Computed values

Cr₅RbS₈ [C2/m, no. 12] was studied in r²SCAN, where its vibrational Helmholtz free energy at 50 K equals 44 meV per atom, its vibrational Helmholtz free energy at 100 K equals 42 meV per atom, its vibrational Helmholtz free energy at 200 K equals 29 meV per atom, its vibrational Helmholtz free energy at 298 K equals 7 meV per atom, its vibrational Helmholtz free energy at 600 K equals -102 meV per atom and its vibrational Helmholtz free energy at 1000 K equals -304 meV per atom.
Within r²SCAN+rVV10, SbAsS3 [Pnma] is found to have a bulk modulus of elasticity of 22 GPa.
Within HSE06 + SOC, free holes in Sc₂Ba₃O₆ [I4/mmm, no. 139] is found to have a 600 K Seebeck coefficient when doped to 1e+18 carriers per cubic centimeter of 688 μV/K, a 600 K Seebeck coefficient when doped to 1e+19 carriers per cubic centimeter of 490 μV/K, a 600 K Seebeck coefficient when doped to 1e+20 carriers per cubic centimeter of 297 μV/K and a 600 K Seebeck coefficient when doped to 1e+21 carriers per cubic centimeter of 135 μV/K.
Mg2AlO2(BO3) [Pbam] was studied in r²SCAN, where its average vibrational frequency of the magnesium atoms equals 362 cm⁻¹, its average vibrational frequency of the aluminum atoms equals 400 cm⁻¹, its average vibrational frequency of the boron atoms equals 920 cm⁻¹ and its average vibrational frequency of the oxygen atoms equals 526 cm⁻¹.
TaAlCa₂O₆ [P2₁/c, no. 14] was studied in r²SCAN, where its averaged Ca self-IFC equals 122 N/m, its averaged Al self-IFC equals 286 N/m, its averaged Ta self-IFC equals 560 N/m and its averaged O self-IFC equals 226 N/m.
SrTeS₂ [C2/c, no. 15] was studied in r²SCAN + SOC (remark: The undoped crystal's own electrons and holes change the coefficient by 10 μV/K or more up to 10¹⁹ per cm³ at 900 K, and the second set's often at heavier doping and lower temperature too. Those values, of which some even have their sign reversed, hang on the gap, and on giving electrons and holes the same relaxation time. r2SCAN usually makes a gap too narrow. HSE06 gives these bands a gap of 1.45 eV), where its Seebeck coefficient S of the undoped material in its most conductive direction at 600 K equals -479 μV/K, its Seebeck coefficient S of the undoped material in its most conductive direction at 900 K equals -388 μV/K, its Seebeck coeff. (intrinsic, 2nd most conductive direction, 600 K) equals -510 μV/K, its Seebeck coeff. (intrinsic, 2nd most conductive direction, 900 K) equals -416 μV/K, its Seebeck coefficient S of the undoped material at 600 K along the principal axis of lowest conductivity equals -490 μV/K and its Seebeck coefficient S of the undoped material at 900 K along the principal axis of lowest conductivity equals -286 μV/K.
BiLaO₃ [R3c, no. 161] was studied in r²SCAN, where its energy above the ground-state hull equals 83 meV per atom, its crystal binding energy relative to isolated atoms equals 5.40 eV/atom, its density ρ equals 7.68 g cm⁻³ and its formation enthalpy with spin-orbit coupling equals -2.369 eV/atom.
Within r²SCAN+rVV10, BiGa2AlSe6 [C2/c] (at 300 K) is found to have an ω at 50% κph accumulation of 24 cm⁻¹ and an ω at 90% κph accumulation of 73 cm⁻¹.
ScCu₃O₆ [Cmmm, no. 65] (at 300 K) was studied in r²SCAN, where its lattice contribution to the thermal conductivity along a within one grain of size 100 nm equals 5.1 W/m-K, its lattice thermal conductivity along the b axis within a single 100 nm grain equals 5.2 W/m-K and its κL along c in a single 100 nm grain equals 6.7 W/m-K.
BaCuScSe3 [Cmcm] (at 300 K) was studied in r²SCAN, where its phonon thermal conductivity along the a axis equals 3.3 W/m-K, its b-direction phonon thermal conductivity kph equals 1.6 W/m-K and its κL,c equals 2.0 W/m-K.
Within r²SCAN+rVV10, MgSb2F12 [P-1] is found to have a one-dimensional rms displacement of Mg atoms at 0 K of 0.053 angstrom, a one-dimensional rms displacement of Sb atoms at 0 K of 0.036 angstrom and a one-dimensional rms displacement of F atoms at 0 K of 0.065 angstrom.
Within r²SCAN + SOC, free holes in warwickite MgScO₄B is found to have a 900 K Seebeck coefficient when doped to 1e+18 carriers per cubic centimeter of 820 μV/K, a 900 K Seebeck coefficient when doped to 1e+19 carriers per cubic centimeter of 621 μV/K, a 900 K Seebeck coefficient when doped to 1e+20 carriers per cubic centimeter of 423 μV/K and a 900 K Seebeck coefficient when doped to 1e+21 carriers per cubic centimeter of 227 μV/K.
ScIrO4 [P21/c] was studied in r²SCAN, where its average volume per atom equals 11.2 Å³ per atom.
Sr₃CrB₃O₉ [R3̄, no. 148] was studied in r²SCAN+U and HSE06, where its highest LO frequency of the IR-active modes equals 1346 cm⁻¹.
Within HSE06 + SOC, free holes in VTl₃S₄ [I4̄3m, no. 217] is found to have a 900 K Seebeck coefficient when doped to 1e+18 carriers per cubic centimeter of 847 μV/K, a 900 K Seebeck coefficient when doped to 1e+19 carriers per cubic centimeter of 649 μV/K, a 900 K Seebeck coefficient when doped to 1e+20 carriers per cubic centimeter of 451 μV/K and a 900 K Seebeck coefficient when doped to 1e+21 carriers per cubic centimeter of 253 μV/K.
KNaAl₂O₉As₂ [Pnma, no. 62] was studied in r²SCAN, where its averaged K self-IFC equals 38 N/m, its averaged Na self-IFC equals 34 N/m, its averaged Al self-IFC equals 331 N/m, its averaged As self-IFC equals 818 N/m and its averaged O self-IFC equals 289 N/m.
wurtzite ZnS [P63mc] was studied in r²SCAN, where its orientationally averaged static dielectric constant ε(0) equals 8.4, its mean energy ⟨ħω⟩ of the polar phonon modes equals 43 meV and its mean energy of the phonon modes ⟨Eph⟩ equals 27 meV. In the lab, ZnS (F-43m) shows a static permittivity of 8.9 (300 K, oscillator fit to infrared reflectivity).
Within HSE06 + SOC, Sn₂Ru₃Ta₂ [R3m, no. 160] is found to have an intrinsic σ/τ along the a axis at 600 K of 0.0017 ×10¹⁸ per Ω m s, an intrinsic σ/τ along the a axis at 900 K of 0.052 ×10¹⁸ per Ω m s, a ratio of c-axis electrical conductivity to relaxation time at 600 K without doping of 0.0020 ×10¹⁸ per Ω m s and a ratio of c-axis electrical conductivity to relaxation time at 900 K without doping of 0.055 ×10¹⁸ per Ω m s.
Within r²SCAN+rVV10, TaCuAg₂Te₄ [P4̄2m, no. 111] is found to have a largest phonon frequency in the Brillouin zone of 212 cm⁻¹, an ωLO,max at Γ of 212 cm⁻¹, an average phonon frequency of 119 cm⁻¹, a Debye temperature from the first moment of the phonon density of states of 229 K, a widest phononic band gap of 21 cm⁻¹ and a zero-point energy correction of 22.2 meV per atom.
Ir₂NbScSb₂ [Pmn2₁, no. 31] was studied in r²SCAN, where its 11 component of the elastic stiffness tensor in Voigt notation equals 262 GPa, its 12 component of the elastic stiffness tensor in Voigt notation equals 104 GPa, its 13 component of the elastic stiffness tensor in Voigt notation equals 116 GPa, its 22 component of the elastic stiffness tensor in Voigt notation equals 258 GPa, its 23 component of the elastic stiffness tensor in Voigt notation equals 114 GPa and its 33 component of the elastic stiffness tensor in Voigt notation equals 252 GPa.
Within r²SCAN+U, Fe2BP3O12 [P63/m] (at 600 K) is found to have a size of cubic forces relative to harmonic forces in per cent for classical thermal motion of 18, a percent of heat-carrying phonon scattering due to four-phonon processes of 27 and a coherence contribution to lattice thermal conductivity in percent of 27.
Within r²SCAN + SOC, free holes in InTaP₂O₈ [C2/m, no. 12] is found to have a peak τ-scaled power factor σS²/τ at room temperature of 12 ×10¹⁰ W/(m K² s), a peak τ-scaled power factor σS²/τ at 600 K of 17 ×10¹⁰ W/(m K² s) and a peak τ-scaled power factor σS²/τ at 900 K of 18 ×10¹⁰ W/(m K² s).
Be₃SrO₄ [P6̄2c, no. 190] was studied in r²SCAN, where its Frohlich constant for electrons equals 2.24, its electron polaron binding energy equals 165 meV, its electron-polaron mass m_pol equals 0.79 m_e, its Frohlich coupling strength for holes equals 4.41, its binding energy of the hole polaron equals 336 meV and its polaronic hole mass equals 6.5 m_e.
SrCa5S6 [C2/m] was studied in r²SCAN, where its average vibrational frequency of the strontium atoms equals 133 cm⁻¹, its average vibrational frequency of the calcium atoms equals 182 cm⁻¹ and its average vibrational frequency of the sulfur atoms equals 213 cm⁻¹.
AgMg2GaTe4 [I-42m] was studied in r²SCAN+rVV10 and r²SCAN, where its maximum e33 over all directions equals 0.10 C/m², its maximum longitudinal piezoelectric coefficient d33* equals 2.6 pC/N, its largest shear component of the piezoelectric strain tensor equals 5.4 pC/N, its magnitude of the piezoelectric charge constant under hydrostatic pressure equals 0.0 pC/N, its maximum g33 over all directions equals 32.8 mV m/N and its largest electromechanical coupling k_t² equals 0.2 %.
Within HSE06 + SOC, n-type carriers in SiSeS [P2₁/c, no. 14] is found to have a peak τ-scaled power factor σS²/τ at room temperature of 23 ×10¹⁰ W/(m K² s), a peak τ-scaled power factor σS²/τ at 600 K of 48 ×10¹⁰ W/(m K² s) and a peak τ-scaled power factor σS²/τ at 900 K of 70 ×10¹⁰ W/(m K² s).
Free holes in NaCl-type SrTe was studied in r²SCAN + SOC, where its peak τ-scaled power factor σS²/τ at room temperature equals 5.4 ×10¹⁰ W/(m K² s), its peak τ-scaled power factor σS²/τ at 600 K equals 15 ×10¹⁰ W/(m K² s) and its peak τ-scaled power factor σS²/τ at 900 K equals 26 ×10¹⁰ W/(m K² s).
Within r²SCAN+U, W₂Mn₂LaSr₃O₁₂ [P1, no. 1] (at 300 K) is found to have a phonon frequency below which 50% of the heat is carried for a grain size of 100 nm of 59 cm⁻¹ and a phonon frequency below which 90% of the heat is carried for a grain size of 100 nm of 163 cm⁻¹.
Within r²SCAN, alpha-AlPO₄ is found to have a ΔHf of -2.86 eV/atom. In experiments on AlPO4 (P3121), the formation enthalpy is -1733.9 kJ/mol, or -2.9951 eV/atom (berlinite, single crystal, 298 K).
jarosite (KFe₃S₂O₁₄H₆) was studied in r²SCAN+U and HSE06, where its frequency of the strongest IR mode equals 3557 cm⁻¹, its integrated IR intensity (strongest peak) equals 3932 km/mol, its total integrated IR intensity equals 21616 km/mol and its highest LO frequency of the IR-active modes equals 3614 cm⁻¹.
Within HSE06 + SOC, BaAs₂ [Pc, no. 7] is found to have a Seebeck coefficient S of the undoped material at 600 K of -289 μV/K and a Seebeck coefficient S of the undoped material at 900 K of -197 μV/K.
Within r²SCAN+rVV10, Cd2TeS [P-4m2] (remark: without LO-TO splitting) is found to have a maximum zone-center phonon frequency (no LO-TO splitting) of 240 cm⁻¹.